orthorhombic K2Au2Se3S in Amm2 / SevenNet-0 (machine-learned potential) / polycrystalline transverse sound velocity 1.031 km s⁻¹ / Debye characteristic temperature from elastic data 113.0 K
tetragonal GaBP2 in P-4m2, +0.5% axial strain in the [001] direction / DFT-r2SCAN / calculated Eg (direct) 1.016 eV
L12 TiNi3 in Pm-3m / r2SCAN+SOC / N(E) within ~0.2 eV of EF 0.399 states/eV per atom
monoclinic CaNb2O6 in C2/m, ε_biax = +0.5% in the (001) plane / DFT-r2SCAN (remark: without LO-TO splitting) / highest optical phonon frequency at Γ 862 cm⁻¹ [experimental value: unstrained CaNb2O6 (Pbcn): highest zone-centre phonon 904 cm⁻¹ (powder, FT-Raman at room temperature)]
Cu3Au-type Pt3Cd / AM05 (remark: doubtful: differences from other cells or methods may come from unequal k-meshes, smearings or other settings; without LO-TO splitting) / highest optical phonon frequency at Γ 197 cm⁻¹
Cs2PbF2At2 in I4/mmm, at 1.5 GPa / DFT-PBEsol / average volume per atom 31.9 Å^3/atom
monoclinic HgPb2Cl4 in C2/m / rSCAN (remark: doubtful: it includes the strain energy of another functional's geometry) / formation energy from the elements -1.10 eV per atom
TaPt6Al in P4/mmm / DFT-r2SCAN / average volume per atom 15.2 Å^3/atom
SrCaIr2Fe2Ge4 in C222 / SevenNet-l3i5 (machine-learned potential) / formation energy from the elements -0.48 eV per atom
rhombohedral BaCaPdGa in R3m / DFT-r2SCAN / resistivity ρ at 300 K 71.8 micro-ohm cm
orthorhombic HfNbN in Cmmm / r2SCAN+SOC / formation energy from the elements -1.15 eV per atom
stannite Cu2HgGeS4 in I-42m / AM05 (remark: without LO-TO splitting) / highest optical phonon frequency at Γ 368 cm⁻¹
Zr3SnSe8 in R-3m / rVV10 / second-order elastic constant C33 37.52 GPa / second-order elastic constant C44 3.52 GPa / Γ-point frequency of the computational cell's topmost phonon branch 229.9 cm⁻¹ / energy relative to the composition-weighted average of SnSe2 and ZrSe2 in their R-3m forms 36.35 meV/atom / Poisson's ratio (Hill) 0.341
tetragonal Sc3ZrAs2 in P-4m2, in the unit cell of Sc3ZrSb2 / DFT (LDA) / N(E) within ~0.2 eV of EF 0.891 states/eV per atom
tetragonal Ti2Rh2AsP in P-4m2, in the unit cell of Zr2Rh2AsP / DFT-PBEsol (remark: doubtful) / direction-averaged optical dielectric constant 19.75 / directionally averaged long-wavelength refractive index 4.444
tetragonal Hf2AgIn in P4/mmm / DFT-HSE06 / lowest optical-branch frequency at the BZ center (negative for an imaginary mode) 77.96 cm⁻¹
tetragonal AlP in I4/m, under 1 GPa pressure / SOGGA / calculated bandgap 0.00 eV [experimental value: AlP (F-43m) at ambient pressure: band gap 2.45 eV (300 K, indirect absorption edge)]
NaNO2 in Imm2 / DFT-r2SCAN / average volume per atom 12.8 Å^3/atom [experimental value: volume 13.00 Å³/atom (30 K, diffraction)]
Pb4Se3Te in R-3m / DFT-HSE06 / calculated bandgap 0.87 eV
rhombohedral F in R-3m / r2SCAN+D3(BJ) (remark: doubtful) / calculated Eg (direct) 3.512 eV
ZrRhNiCu in Pmmm / MACE-MPA-0 (machine-learned potential) / lowest optical-branch frequency at the BZ center (negative for an imaginary mode) 134.0 cm⁻¹
monoclinic Mg2CdZnSeS3 in Pm / AM05 / electron effective mass m* 0.19 m_0
tetragonal AgInTe2 in P-4m2 / DFT-r2SCAN / lowest optical-branch frequency at the BZ center (negative for an imaginary mode) 30.42 cm⁻¹ / mean phonon thermal conductivity κph at a temperature of 300 K 2.449 W/(m K) / lattice contribution to the c-axis thermal conductivity at 300 K 2.288 W/(m K) / κl,avg (300 K, no isotope scattering) 2.458 W/(m K) [experimental value: AgInTe2 (I-42d): thermal conductivity 1.57 W/(m K) (polycrystal, 295 K, less the electrons' part, laser flash), thermal conductivity 2.05 W/(m K) (polycrystal, 295 K, laser flash)]
hexagonal Sc3Si5 in P-62m / MS0 / N(E) within ~0.2 eV of EF 0.356 states/eV per atom